{"formula": "TiIrAl5", "sg": "P4/mmm, no. 123", "xc": "mBEEF", "calculated bandgap energy [eV]": 0.00}
{"formula": "NaAlSe2", "sg": "I4/mcm, no. 140", "xc": "DFT-LDA", "mean atomic volume [A^3/atom]": 21.4, "experiment": "NaAlSe2 (C2/c): volume = 24.88 Å³/atom (diffraction)"}
{"formula": "ScNiAs", "sg": "F-43m, no. 216", "xc": "PET-OMat-S (machine-learned potential)", "formation energy per atom [eV per atom]": -0.97}
{"formula": "YScCu2O4", "sg": "P-3m1, no. 164", "xc": "DFT (r2SCAN)", "formation energy per atom [eV per atom]": -2.56}
{"formula": "rock-salt CdSe", "xc": "optB86b-vdW", "mean atomic volume [A^3/atom]": 23.0, "experiment": "CdSe (P63mc): volume = 28.05 Å³/atom (diffraction)"}
{"formula": "Cs3P", "sg": "P6/mmm", "xc": "DFT (r2SCAN)", "crystallographic density D_x [g/cc]": 2.756, "average nearest-neighbor distance ⟨d_NN⟩ [Å]": 3.647, "lattice parameter a [Å]": 6.494, "length of lattice vector c [Å]": 7.088, "d_avg (Cs site to first-shell neighbours) [Å]": 3.720}
{"formula": "CsAgPo", "sg": "P4/nmm, no. 129", "case": "+3% (001) biaxial strain", "xc": "hybrid DFT (HSE06)", "mean atomic volume [A^3/atom]": 40.0}
{"formula": "Ba2TaSnO6", "sg": "P4/mmm, no. 123", "case": "at p = 4 GPa", "xc": "DFT-LDA", "calculated bandgap energy [eV]": 0.00}